With r2SCAN, we obtain for ScInS$_{3}$ (space group P2/m) a volume of 28 A^3/atom.
Calculations on Al$_{4}$N$_{3}$As (space group Cm) with PBEsol yield a volume of 13 A^3/atom.
With PBEsol, we obtain for K2MoOCl5 (space group I4mm) a volume of 25 A^3/atom. Experiment gives K2MoOCl5 (Pnma) a volume of 25.21 Å³/atom (diffraction).
Calculations on Ni$_{2}$Ag$_{2}$In$_{5}$Bi (space group P3m1) (under biaxial strain of -3% in the (0001) plane) with r2SCAN yield a volume of 21 A^3/atom.
Calculations on KUCuS$_{3}$ (space group Cmcm) with CHGNet 0.3.0 (machine-learned potential) yield a volume of 24 A^3/atom. In the lab, it shows a volume of 23.66 Å³/atom (293 K, diffraction).
Calculations on Mn2Cu3CoO6 (space group C2/m) with PBE+U yield a volume of 12 A^3/atom.
With WC, we obtain for Sr$_{2}$ZrPtO$_{6}$ (space group I4/m) a volume of 13 A^3/atom.
Calculations on LiB$_{3}$S$_{5}$ (space group P1) with PET-OMat-S (machine-learned potential) yield a volume of 19 A^3/atom.